Calculated properties

HSE run on HfV3N4 (Pm-3m) finished: calculated band gap = 0.0 eV
mBEEF run on rutile VO2 (P42/mnm), Se substituting for O, 1 in 16 (remark: doubtful: the cell may not be fully relaxed) finished: spin polarisation in the vicinity of the Fermi level = 95.29 %
MS1 run on RhPt2Bi4(001) slab (C2/m), 18.2 Å film finished: work function Φ = 4.2 eV
r²SCAN run on Ni2AgCuIn2 (P3m1) finished: volume per atom = 15 Å3/atom
GGA-PBEsol run on BaHfAs2 (C2/m) finished: volume per atom = 26 Å3/atom
r2SCAN+rVV10 run on InCrGaF6 (C2), neutral V_F (site 1 of 3), 27-atom cell finished: net spin magnetization integrated over the cell = 11 μ_B, maximum site-projected spin moment = 3.323 μ_B
HSE run on AgCuZnSnSe4 (I-4) (remark: doubtful) finished: calculated widest DOS gap near the Fermi level E_F = 0.865 eV; vs experiment: AgCuZnSnSe4 (alloy, I-4): band gap 1.12 eV (film)
HSE run on KRuTeO6(11-20) slab (P312), 7.8 Å film (remark: not the ground state) finished: net magnetic moment μ = 0.2 Bohr magnetons per atom
MACE-MPA-0 (machine-learned potential) run on Nb8V2Mo (C2/m) finished: incompressibility = 176 GPa
optB88-vdW run on V2In(110) slab (I4/mmm), 8.9 Å film finished: D(E) averaged from about 0.2 eV below to about 0.2 eV above E_F = 1.115 states/eV per atom
r2SCAN+rVV10 run on CaGe2P2 (R-3m), atomically thin sheet, 2 layers finished: cleavage energy = 0.8 J/m^2
MACE-MPA-0 (machine-learned potential) run on Ir8Mg5CdSi2 (Amm2) finished: elastic Debye temperature θ_D = 332.5 K
r²SCAN run on Mn3Ge (P63/mmc), (0001) surface, 4.1 Å film finished: net magnetic moment μ = 2.1 Bohr magnetons per atom
BEEF-vdW run on RbCuCl3 (I4/mcm), (100) surface, 7.0 Å film (remark: doubtful: the k-mesh, or the interpolation on it, may be too coarse) finished: D(E) averaged from about 0.2 eV below to about 0.2 eV above E_F = 0.068 states/eV per atom
GGA-PBEsol run on Fe3In (P6_3/mmc), neutral Fe_In, 24-atom cell finished: D(E) averaged from about 0.4 eV below to about 0.4 eV above E_F = 0.862 states/eV per atom, spin polarisation in the vicinity of the Fermi level = -32.33 %, net spin magnetization integrated over the cell = 44.38 μ_B, maximum site-projected spin moment = 2.718 μ_B
r²SCAN run on Cd5Se3Te2 (I-4m2), In substituting for Cd (site 3 of 3), 1 in 15 finished: cell parameter a = 4.486 Å, c-axis length = 31.45 Å, ⟨d⟩ from the doped site to its 4 NNs = 2.816 Å, lattice volume change on a per-atom basis = 1.093 %
r²SCAN run on Mg2NbIn (P4/mmm) finished: cell parameter a = 4.235 Å, c-axis length = 4.368 Å
LDA run on Ni2ZnSn2Pb2 (Cm) (remark: doubtful: it includes the strain energy of another functional's geometry) finished: energy relative to the composition-weighted average of Ni2ZnSn4 and Ni2ZnPb4 in their R-3m forms = 10.99 meV/atom
GGA-PBEsol run on SrMg2Ag (Cmcm), (001) surface, 16.9 Å film finished: work function Φ = 3.3 eV
PET-OMAD-S (machine-learned potential) run on Ba2Sr3Ca4 (C2/m), neutral V_Ca (next to 2 Ba, 4 Ca and 6 Sr), 36-atom cell, from the pure elements finished: ΔE_f = 0.8 eV
GGA-PBEsol run on Rh3Co7(110) slab (Amm2), 3.9 Å film finished: γ_surf = 2.7 J/m^2
HSE run on Cs2K2HgSb2(11-20) slab (R-3m), 9.1 Å film finished: calculated band gap = 0.9 eV
LDA run on AuCu2InSn4 (P-3m1), (10-10) surface, 11.3 Å film (remark: doubtful: it includes the strain energy of another functional's geometry) finished: γ_surf = 0.8 J/m^2
r²SCAN run on Sc3N2 (P-3m1), P_N, 1 in 14 finished: substitution energy = 2.5 eV